Computed values

TiGeSi [#63]
functional: r²SCAN
V/N: 15 A^3/atom

La3Lu2Ga3O12 [Ia-3d]
functional: r²SCAN
V/N: 14 A^3/atom

Ta6Ir5Pt2Sn4Sb3 [C2]
functional: r²SCAN
V/N: 21 A^3/atom

ScAlW3O12 [P213]
functional: r²SCAN
V/N: 18 A^3/atom

Y2Mo3O12 [#167]
functional: r²SCAN0
V/N: 21 A^3/atom
experimental value: Y2Mo3O12 (P-421m): volume 16.54 Å³/atom (293 K, diffraction)

ZnInO(PO4) [#58]
functional: r²SCAN+rVV10
V/N: 13 A^3/atom

V3Re4N5 [#187]
functional: r²SCAN
V/N: 10 A^3/atom

Rh3SnBi2 [#191]
functional: r²SCAN+rVV10
V/N: 21 A^3/atom

Nb5Si3B [#193]
functional: r²SCAN
V/N: 15 A^3/atom

Zr2HSe [P4/nmm]
functional: r²SCAN+rVV10
V/N: 17 A^3/atom

Cs8Sn7TeI8O48 [C2]
functional: r²SCAN
V/N: 19 A^3/atom

Cs2SnO3 [#63]
functional: r²SCAN
V/N: 21 A^3/atom

ordered Mg0.8Cd0.2Te [#4]
functional: r²SCAN+rVV10
V/N: 34 A^3/atom

Ac2C2N [#141]
functional: r²SCAN+rVV10
V/N: 20 A^3/atom

RbKNa2Bi2Si2O7(CO3)2 [#1]
functional: r²SCAN+rVV10
V/N: 14 A^3/atom

Zr9SiTe15 [#156]
functional: r²SCAN
V/N: 31 A^3/atom